crystal  space group  system  functional  result  expt.
In2BAs3  No. 156  -  PBEsol  theoretical density 5.543 g/cm3; mean nearest-neighbor separation 2.359 Å; a 4.001 Å; unit cell dimension c 10.05 Å; average of the 4 shortest interatomic distances from the B site 2.302 Å  -
HgCd2O3  No. 8  -  SevenNet-l3i5 (machine-learned potential)  lowest optical-branch frequency at the BZ center (negative for an imaginary mode) 30.99 cm^-1  -
Ru2CoNiSi8  No. 8  under uniaxial strain of -3% in the [001] direction, other dimensions fixed  r²SCAN  DOS within ~0.4 eV of E_F 0.255 states/eV per atom; strain energy E_s 12.36 meV atom⁻¹; σ_uniaxial (tensile > 0) -9.903 GPa  -
Ga2AlAs3  No. 156  (0001)-plane biaxial strain: -0.75%  PBEsol  average volume per atom 22.5 Å^3/atom  -
lime (calcia)  -  (001)-plane biaxial strain: +1%  WC  average volume per atom 13.8 Å^3/atom  unstrained CaO (Fm-3m): volume 13.92 Å³/atom (300 K, diffraction)
CuAg7O4  No. 166  (10-10)-plane biaxial strain: +1%  PBE  average volume per atom 17.8 Å^3/atom  -
SnSi2CGe2  No. 44  -  PBEsol  a 3.614 Å; cell parameter along the b axis 3.837 Å; unit cell dimension c 16.45 Å; theoretical density 4.835 g/cm3; mean nearest-neighbor separation 2.226 Å; shortest Sn–X distance (X in the first shell) 2.262 Å  -
Li2Mn3GaO8  No. 166  [11-20]–[0001] shear strain: +2.25%  PBEsol  DOS within ~0.4 eV of E_F 0.247 states/eV per atom; spin polarization around the Fermi energy -95.45 %; highest spin moment of any atom 2.513 μ_B; strain energy E_s 0.932 meV atom⁻¹; τ_shear 1.341 GPa  -